Calculated properties

Formula  Symmetry  Functional  Remark  Energy of formation [eV per atom]  measured
Ag2TiSeTe2  Cmc21  HSE06  -  -0.5  -
tetragonal Ba1 Mn1 Sn1  #129  HSE06  -  -0.6  -
monoclinic Br4 K2 Pb1  #12  LDA  -  -1.6  -
rhombohedral Lu2 Mg1 O6 Ti1  #148  TPSS  doubtful: it includes the strain energy of another functional's geometry  -3.3  -
InAlS2  C2/m  vdW-DF3-opt1  doubtful: it includes the strain energy of another functional's geometry  -0.9  -
cubic Cu1 Mg1 Pt1 Sb1  #216  r2SCAN  -  -0.3  -
trigonal ordered ZrS₀.₂₅Se₁.₇₅  #156  optB86b-vdW  doubtful: it includes the strain energy of another functional's geometry  -1.4  -
cubic Au1 Nb6 Ta1  #200  MACE-MPA-0 (machine-learned potential)  -  0.0  -
Zr3Nb3Ir2  Pmm2  LAK  doubtful: it includes the strain energy of another functional's geometry  -0.5  -
tetragonal Ca1 Ir2 Ti2  #139  PBEsol  -  -0.7  -
K2SnPbF6  Pm  r2SCAN  -  -2.7  -
orthorhombic ordered Mg₀.₅Zn₀.₅Te  #31  LDA  -  -0.5  -
tetragonal Al2 Y1  #139  PBEsol  -  -0.3  Al2 Y1 (Fd-3m): formation enthalpy -160.4 kJ/mol, or -0.5542 eV/atom (Calvet calorimetry)
tetragonal ordered HgS₀.₂Se₀.₈  #139  LDA  doubtful: it includes the strain energy of another functional's geometry  -0.1  -
monoclinic ordered KAlSe₁.₅Te₀.₅  #5  SevenNet-0+D3(BJ) (machine-learned potential)  -  -1.0  -
tetragonal In6 Ni1  #123  SevenNet-0 (machine-learned potential)  -  0.0  -